- AlIn₄P₂As₃ [I-4m2]: DFT-PBEsol calculated VBM–CBM gap 0.37 eV
- fluorite-type MgF₂: AM05 calculated VBM–CBM gap 6.39 eV [experiment: MgF2 (P42/mnm): band gap = 12.2 eV]
- PbSO₃ [P2₁/m]: LAK calculated VBM–CBM gap 3.94 eV
- sphalerite ZnTe: B3PW91 calculated VBM–CBM gap 2.29 eV [experiment: band gap = 2.26 eV]
- wurtzite AlN [P6₃mc]: r²SCAN+D3(BJ) calculated VBM–CBM gap 4.92 eV [experiment: band gap = 6.2 eV (2H, 300 K)]
- MoSSe [P-3m1], 2D slab, 3L: HSE06@PBE calculated VBM–CBM gap 1.24 eV [experiment: MoSSe (P3m1): band gap = 1.96 eV (film, 1 layer, 13 K, scanning tunnelling spectroscopy)]
- Sn2Si3Ge5 [C2]: WC calculated VBM–CBM gap 0.47 eV
- AlGa₂InO₆ [Cm]: WC calculated VBM–CBM gap 2.21 eV
- ε-MoO₃, 2D slab, thickness 1 layer: DFT-PBEsol calculated VBM–CBM gap 1.53 eV [experiment: bulk MoO3 (orthorhombic alpha-MoO3, Pnma): band gap = 3.2 eV]
- Bi₃SbTe₆ [Cm], 2D slab, 2L: PBEsol+D3(BJ) calculated VBM–CBM gap 0.55 eV
- GaAlIn₂P₄ [Cm]: DFT-r2SCAN calculated VBM–CBM gap 1.66 eV [experiment: Al0.25Ga0.25In0.5P (alloy, F-43m): band gap = 2.25 eV (disordered alloy, at direct-indirect crossover composition)]
- (10-10)-oriented TaHf₂C₃ surface [P-3m1], 11.1 Å thick film: DFT-PBEsol calculated VBM–CBM gap 0.00 eV